First-principles data

According to HSE06+D3, Mo₁₀K₃O₃₀ (No. 12) has a volume of 13.7 Å³/atom. In experiments on it, the volume is 14.08 Å³/atom (diffraction).
At the revTPSS level, Ti2InC (P63/mmc) shows a volume of 14.8 Å³/atom.